Formula & Space group & System & Theory & Volume [Å³/atom] & experimental value \\
\hline
NaCl-type hafnium monoboride & - & - & optB88-vdW & 14.1 & - \\
HfO$_2$ (hafnium dioxide) & C2/m & - & SevenNet-0+D3(BJ) (machine-learned potential) & 14.5 & HfO2 (P21/c): volume = 11.53 Å³/atom (diffraction) \\
ordered Mg$_{0.5}$Cd$_{0.5}$Se & R3m & under biaxial strain of -1% in the (10$\bar{1}$0) plane & PBEsol & 27.0 & - \\
HfPbO$_2$S & P4/mmm & at p = 9 GPa & PBEsol & 16.0 & - \\